DFT results

vdW-DF2 gives boron arsenide in P63/mmc a theoretical electronic band gap of 0.35 eV. Experiment gives BAs (zincblende, F-43m) a band gap of 1.83 eV (single crystal, UV-Vis transmission).